Simulation summary

Formula & Symmetry & Case & Method & Cell volume per atom [Å3/atom] & lab value \\
\hline
C$_4$H$_5$N$_3$O$_2$ & P1 & - & rVV10 & 9.3 & volume = 9.69 Å³/atom (105 K, diffraction) \\
MgSc2S4 & R-3m & - & rev-vdW-DF2 & 23.5 & MgSc2S4 (Fd-3m): volume = 21.43 Å³/atom (diffraction) \\
MgV2P2O10 & C2/m & -1% uniaxial strain along [010] & GGA-PBEsol & 11.6 & - \\
Ru7Al & Fm-3m & - & N12 & 13.5 & - \\
Sr$_3$Cu$_2$Fe$_2$O$_5$S$_2$ & I4/mmm & under biaxial strain of +1% in the (001) plane & GGA-PBEsol & 13.9 & - \\
Al$_5$Zn & Pmma & - & r²SCAN & 15.9 & - \\
LaScOS$_2$ & P4/nmm & - & MACE-MPA-0 (machine-learned potential) & 20.5 & - \\
YZrN$_2$ & P4/mmm & - & r²SCAN & 13.2 & - \\
CaPdAl2Ge & I4mm & - & r²SCAN & 19.0 & - \\
Ta$_2$W$_3$Mo$_2$ & R$\bar{3}$m & under biaxial strain of -2% in the (0001) plane & HSE & 15.9 & - \\
SrMgNiPdSi$_2$ & P2$_1$/m & - & GGA-PBEsol & 18.1 & - \\
MgInSnAs & P4mm & - & GGA-PBEsol & 23.4 & - \\